First-principles data

With PBE, we obtain for a gallium substitutional on cobalt in Co3GePtSi3 in R3, #146 (8.33% Ga) a cell length a of 6.525 Å, a c of 8.200 Å, an average bond length at the dopant site (13 nearest neighbors) of 2.711 Å and a relative change in volume per atom of 2.615 %.

Calculations on a neutral native sulfur interstitial in ordered MoS0.5Se1.5 in P3m1, #156 (24-atom cell, from the pure elements) with rVV10 (remark: doubtful: it includes the strain energy of another functional's geometry) yield an E_form of 3.57 eV.

With PBE, we obtain for the (001) surface of RhSn in P213 (5.1 Å film) a work function Φ of 4.51 eV.

With PBEsol, we obtain for a (010)-oriented surface of In2N4ScY in Cm, #8 (8.3 Å film) a specific surface energy of 2.11 J/m^2.

Calculations on a (110)-oriented surface of zincblende BP in F-43m, #216 (9.5 Å film) with LDA (VWN) yield a calculated band-gap energy of 0.34 eV. Measurements on bulk BP (zinc blende, F-43m) find a band gap of 2.0 eV.

With PBE, we obtain for a sheet of Sb4SeSTe4 (remark: doubtful: it includes the strain energy of another functional's geometry) an E_mix (reference: Sb2SeTe2 and Sb2STe2 sheets of the same type) of -0.653 meV per atom.

With PBE, we obtain for a bismuth substitutional on germanium (next to 1 Si and 3 Sn) in Ge3Si2Sn in P3m1, #156 (1 in 12) an energy of substitution of 1.26 eV.

With PET-OMAD-S (machine-learned potential), we obtain for a (110)-oriented surface of MgO in Fm-3m, #225 (6.0 Å film) a specific surface energy of 2.29 J/m^2. Experimentally, MgO (Fm-3m) has a mean surface energy of 1.04 J/m² (total surface energy, extrapolated to 0 K, heat of solution).

Calculations on the (001) surface of rock-salt BaSe in Fm-3m (16.4 Å film) with HSE06@PBE yield a CBM depth below vacuum of 2.16 eV. Experiment gives BaSe (cubic, Fm-3m) an electron affinity of 0.95 eV (298 K).

With PET-OMAD-S (machine-learned potential), we obtain for a (11-20)-oriented surface of Al2GaN3 in P-3m1, #164 (4.4 Å film) a specific surface energy of 2.97 J/m^2.

With WC, we obtain for a (110)-oriented surface of fcc Ca in Fm-3m, #225 (9.6 Å film) a calculated band-gap energy of 0.00 eV. When bulk Ca (fcc, Fm-3m) is measured, the band gap is 0 eV (a metal, no gap).

Calculations on a (010)-oriented surface of Mo2Ta2W in Fmmm, #69 (4.6 Å film) with PET-OMAD-S (machine-learned potential) yield a specific surface energy of 2.83 J/m^2.

Calculations on a (11-20)-oriented surface of CoCu in P-6m2, #187 (4.9 Å film) with PBEsol yield a net spin moment of 0.82 μ_B/atom.

Calculations on ordered Hf0.25Ti0.25Zr0.5O2 in P1, #1 with PBE (remark: doubtful) yield a reciprocal of the direction-averaged inverse hole effective mass of 2.545 m_0.

Calculations on a (0001)-oriented surface of Na in P63/mmc, #194 (9.3 Å film) with SevenNet-0 (machine-learned potential) yield a specific surface energy of 0.10 J/m^2. Measurements on Na (Im-3m) find a mean surface energy of 0.234 J/m² (estimated from the liquid's surface energy at the melting point).

Calculations on Cd4MgO6Zn in P3m1, #156 with MACE-MPA-0 (machine-learned potential) yield a bulk elastic modulus of 96 GPa.

With LDA, we obtain for BrCl5Cu6 in P31m, #157 a bulk elastic modulus of 69 GPa.

Calculations on the (110) surface of HfGeTe4 in Cmc21 (7.7 Å film) with PBE (remark: doubtful: it includes the strain energy of another functional's geometry) yield a specific surface energy of 0.50 J/m^2.

Calculations on TiNiSi2 in P4/mmm with SCAN yield a DOS within ~0.4 eV of EF of 0.460 states/eV per atom.

Calculations on a sheet of TaTe2 with PBE (remark: doubtful) yield a DOS within ~0.4 eV of EF of 0.560 states/eV per atom.

With r2SCAN, we obtain for a (100) film of Fe2Ni3 (about 7 Å thick ({211} on the underlying cubic axes), with Pd for the outermost Ni) a net spin moment of 1.57 μ_B/atom.

With vdW-DF-cx, we obtain for a (101) film of NiRuSi4 (about 13 Å thick ({111} on the underlying cubic axes), with Ge for the outermost Si) a work function Φ of 4.60 eV.

With PBEsol, we obtain for a sheet of OSn a calculated band-gap energy of 2.53 eV.

With PBE, we obtain for ordered In0.5Ga0.5Se in P2/m, #10 a crystal density of 5.931 g/cm3, an average distance from each atom to its closest neighbor of 2.850 Å, a cell length a of 7.033 Å, a lattice parameter b of 4.077 Å, a c of 10.03 Å and a ∠(a, c) of the conventional cell of 90.12 deg.